{"compound": "TaPd3", "space_group": "#139", "system": "fixed TaNi3 cell", "method": "DFT-PBEsol", "resistivity ρ at 300 K [μΩ cm]": 4.9}
{"compound": "ZrNbSiC", "space_group": "P-6m2", "method": "DFT (r2SCAN)", "resistivity ρ at 300 K [μΩ cm]": 47.0}
{"compound": "Ir", "system": "biaxially strained by +1.6% in the (111) plane", "method": "DFT-PBEsol", "resistivity ρ at 300 K [μΩ cm]": 5.0, "experimental value": "unstrained Ir (fcc, Fm-3m): resistivity = 5.3 μΩ cm (273 K)"}
{"compound": "Pt3Ag", "space_group": "#123", "method": "DFT-PBEsol", "resistivity ρ at 300 K [μΩ cm]": 14.3}
{"compound": "Ta3In", "space_group": "#123", "system": "under uniaxial strain of +1.6% in the [001] direction", "method": "DFT (r2SCAN)", "resistivity ρ at 300 K [μΩ cm]": 28.1}
{"compound": "TiNbCoAl5", "space_group": "#123", "method": "DFT-PBEsol", "resistivity ρ at 300 K [μΩ cm]": 46.2}
{"compound": "NiGe", "space_group": "#59", "method": "DFT-PBEsol", "resistivity ρ at 300 K [μΩ cm]": 12.3, "experimental value": "NiGe (Pnma): resistivity = 13.5 μΩ cm (film, 73 nm, 295 K)"}
{"compound": "MgYAu2Zn2", "space_group": "#164", "method": "DFT-PBEsol", "resistivity ρ at 300 K [μΩ cm]": 21.6}
{"compound": "Ni5InP", "space_group": "#123", "method": "DFT-PBEsol", "resistivity ρ at 300 K [μΩ cm]": 11.4}
{"compound": "Nb6RuAu", "space_group": "#200", "method": "DFT-PBEsol", "resistivity ρ at 300 K [μΩ cm]": 53.9}
{"compound": "AgAl7", "space_group": "#65", "method": "DFT (r2SCAN)", "resistivity ρ at 300 K [μΩ cm]": 5.8}
{"compound": "ordered Zr0.2Ti0.8C", "space_group": "#87", "method": "DFT (r2SCAN)", "resistivity ρ at 300 K [μΩ cm]": 16.6}
{"compound": "HfZrSbN", "space_group": "P-6m2", "method": "DFT-PBEsol", "resistivity ρ at 300 K [μΩ cm]": 24.7}
{"compound": "TiGeSi", "space_group": "#65", "system": "fixed WGeSi cell", "method": "DFT-PBEsol", "resistivity ρ at 300 K [μΩ cm]": 25.8}
{"compound": "Ag5In", "space_group": "#189", "method": "DFT-PBEsol", "resistivity ρ at 300 K [μΩ cm]": 4.5}
{"compound": "SrScZn2Ga2", "space_group": "#164", "system": "fixed SrYZn2Ga2 cell", "method": "DFT-PBEsol", "resistivity ρ at 300 K [μΩ cm]": 26.9}
{"compound": "RhPt2Zn", "space_group": "#123", "method": "DFT-PBEsol", "resistivity ρ at 300 K [μΩ cm]": 9.8}
{"compound": "Sc3NiCu2", "space_group": "P4/mmm", "system": "on the lattice of Sc3NiZn2", "method": "DFT (r2SCAN)", "resistivity ρ at 300 K [μΩ cm]": 24.9}
{"compound": "Ba2PdCuSb2", "space_group": "#187", "method": "DFT-PBEsol", "remark": "doubtful", "resistivity ρ at 300 K [μΩ cm]": 27.1}
{"compound": "ordered Ba0.5Sr0.5", "space_group": "#227", "method": "DFT-PBEsol", "remark": "doubtful: two programs disagree under PBEsol", "resistivity ρ at 300 K [μΩ cm]": 82.2}
{"compound": "Al2Rh", "space_group": "#12", "method": "DFT (r2SCAN)", "resistivity ρ at 300 K [μΩ cm]": 32.4}
{"compound": "HfTiSi", "space_group": "Ima2", "method": "DFT-PBEsol", "resistivity ρ at 300 K [μΩ cm]": 27.2}
{"compound": "VMo", "space_group": "Imma", "method": "DFT (r2SCAN)", "resistivity ρ at 300 K [μΩ cm]": 8.1}
{"compound": "TaCu2Al3", "space_group": "#123", "method": "DFT (r2SCAN)", "resistivity ρ at 300 K [μΩ cm]": 23.6}